Computed values

MnNTi (space group I4̄m2) | MACE-MPA-0 (machine-learned potential) | V/N: 11.4 Å3/atom
L21 Co₂GaMn | PBE | V/N: 11.8 Å3/atom
Nb4Cr2Ga5 (space group Ibam) | PBE | enthalpy of formation: -0.20 eV atom⁻¹
HgMg₂Te₅Zn₂ (space group R3m), R3m configuration, 25% heteroatomic pairs | PBE | V/N: 33.0 Å3/atom
LuO₇Si₂Y (space group C2) | PBE | enthalpy of formation: -3.27 eV atom⁻¹
FeGa2Te4 (space group P-42m), at 6 GPa | PBE | V/N: 27.1 Å3/atom
SiC7 (space group P-43m) | revTPSS | computed Eg: 2.55 eV
Al₂As₅Ga₂In (space group Imm2) | LDA (remark: doubtful: the gap is so narrow that the bands may be inverted) | hole effective mass (harmonic mean over directions): 0.326 mₑ
GeO₈SiSn₂ (space group Cmm2), -1% biaxial strain parallel to (001) | HSE06@PBE | computed lowest direct bandgap: 3.034 eV
As₂Pd₂Sr (space group I4/mmm) | PBEsol (remark: doubtful: it includes the strain energy of another functional's geometry) | enthalpy of formation: -0.77 eV atom⁻¹
Ba2ZrSnO6 (space group P4/mmm) | PBE (remark: doubtful) | hole effective mass (harmonic mean over directions): 1.186 mₑ
CO₂ (space group P3₁21), at a pressure of 4 GPa | PBEsol | V/N: 7.0 Å3/atom; vs measured: CO2 (Pa-3) at ambient pressure: volume = 14.82 Å³/atom (150 K, diffraction)
HSnPO3, sheet, +2.25% uniaxial strain in its plane, at right angles to a shortest lattice vector, other dimensions held | r2SCAN | vertical distance between the top and bottom atoms: 4.685 Å | shortest Sn–neighbor distance in the first coordination shell: 2.114 Å | distance from Sn to its farthest first-shell neighbor: 2.164 Å
HfSnSe2S2, sheet, +1.6% uniaxial strain in its plane, at right angles to a shortest lattice vector, other dimensions held | PBE | energy difference ΔE with respect to the unstrained lattice: 1.410 meV/atom | 2D uniaxial stress σ (positive in tension): 0.684 N/m
CHf₃N (space group R3̄) | PET-OMat-S (machine-learned potential) (remark: without LO-TO splitting) | highest optical phonon frequency at Γ: 597 cm⁻¹
Hf₂O₁₂Si₃Zr (space group P1) | PBEsol (remark: doubtful) | unit cell dimension c: 9.376 Å
As₇Ga₈P (space group P3m1), -1.6% biaxial strain parallel to (0001) | GFN1-xTB (tight binding) | energy difference ΔE with respect to the unstrained lattice: 5.002 meV/atom | avg. in-plane stress (+ = tension): -2.161 GPa
A15 SiV₃ (space group Pm3̄n) | PBE | V/N: 13.0 Å3/atom; vs measured: volume = 13.30 Å³/atom (diffraction)
BiGeSbTe₄ (space group R3m), +2% biaxial strain parallel to (0001) | HSE06 (remark: doubtful: the step to a band edge, which was taken from another method's bands, may not hold here) | computed lowest direct bandgap: 0.275 eV; vs measured: unstrained BiGeSbTe4 (trigonal, R-3m): band gap = 0.2 eV
β-N₄Si₃ (space group P6₃/m), starting from the P63 structure | PBE (remark: doubtful: it includes the strain energy of another functional's geometry) | energy difference ΔE with respect to the P63/m phase: -0.66 meV/atom
MgTe₂Zn (space group R3m) | PET-OMAD-S (machine-learned potential) (remark: without LO-TO splitting) | highest optical phonon frequency at Γ: 262 cm⁻¹
Ga₄InSb₅ (space group R3m), +1% biaxial strain parallel to (0001) | PBEsol | V/N: 30.2 Å3/atom
GeInScTe₄ (space group I4̄m2) | PET-MAD-S 1.6 (machine-learned potential) (remark: without LO-TO splitting) | highest optical phonon frequency at Γ: 195 cm⁻¹
AgScPBr (space group R3m) | PBE | hole effective mass (harmonic mean over directions): 0.750 mₑ | single-crystal elastic constant C11: 88.49 GPa | single-crystal elastic constant C12: 21.76 GPa | single-crystal elastic constant C13: 2.03 GPa | single-crystal elastic constant C33: 10.43 GPa